Computed values

Calculations on the (11-20) surface of Ge3SSeTe (P3m1) (5.9 Å film) with PBE0@PBE yield a theoretical band gap of 1.59 eV.

Experiment gives bulk Ce2O3 (P-3m1) a band gap of 2.4 eV. With PBEsol, we obtain for the (0001) cerium sesquioxide surface (P$\bar{3}$m1) (5.9 Å film) a theoretical band gap of 0.00 eV.

Calculations on LaAuO$_{2}$ (R$\bar{3}$m) with MS2 yield a theoretical band gap of 2.71 eV.

As measured, bulk CrSb2 (marcasite/loellingite type, Pnnm) has a band gap of 0.14 eV (200 to 260 K, thermal gap, from slope Eg/2kT, resistivity vs temperature). Calculations on the (010) marcasite chromium diantimonide surface (6.8 Å film) with LDA yield a theoretical band gap of 0.00 eV.

Calculations on Sn3Si5 (P-43m) with PBEsol yield a theoretical band gap of 0.42 eV.

Calculations on InBNSb (R3m) with r2SCAN yield a theoretical band gap of 0.00 eV.

With HSE06, we obtain for the (11-20) surface of Zn4S3Se (P3m1) (5.7 Å film) a theoretical band gap of 3.75 eV.

Calculations on Hf$_{2}$SnSiO$_{8}$ (I$\bar{4}$m2) with PBEsol yield a theoretical band gap of 3.49 eV.

As measured, bulk KO3Cl (P21/m) has a band gap of 8.0 eV (reflection and photoemission yield spectra). With HSE06@PBE, we obtain for the (11$\bar{2}$0) KO$_{3}$Cl phase II surface (R3m) (14.3 Å film) a theoretical band gap of 6.68 eV.

With HSE06@PBE, we obtain for the (11$\bar{2}$0) wurtzite tin carbide surface (P6$_{3}$mc) (7.1 Å film, hydrogen-capped) a theoretical band gap of 3.50 eV.

Calculations on the (001) surface of Mg2ZnO3 (Immm) (18.2 Å film) with HSE06 yield a theoretical band gap of 2.92 eV.

Calculations on a sheet of GeAsSe (Pnna) (1 layer) with PBEsol+D3(BJ) yield a theoretical band gap of 1.91 eV.

Calculations on NaLiSeS (P3m1) with GW (G0W0@PBEsol) yield a theoretical band gap of 1.71 eV.

Calculations on a sheet of CdMnCl4 (C2/m) (2 layers) with HSE06 yield a theoretical band gap of 4.48 eV.

With HSE06@PBE, we obtain for the (100) aluminum tantalate surface (C2/m) (11.6 Å film) a theoretical band gap of 5.88 eV.

With PBE+D2, we obtain for rocksalt chromium nitride (remark: not the ground state) a theoretical band gap of 0.00 eV.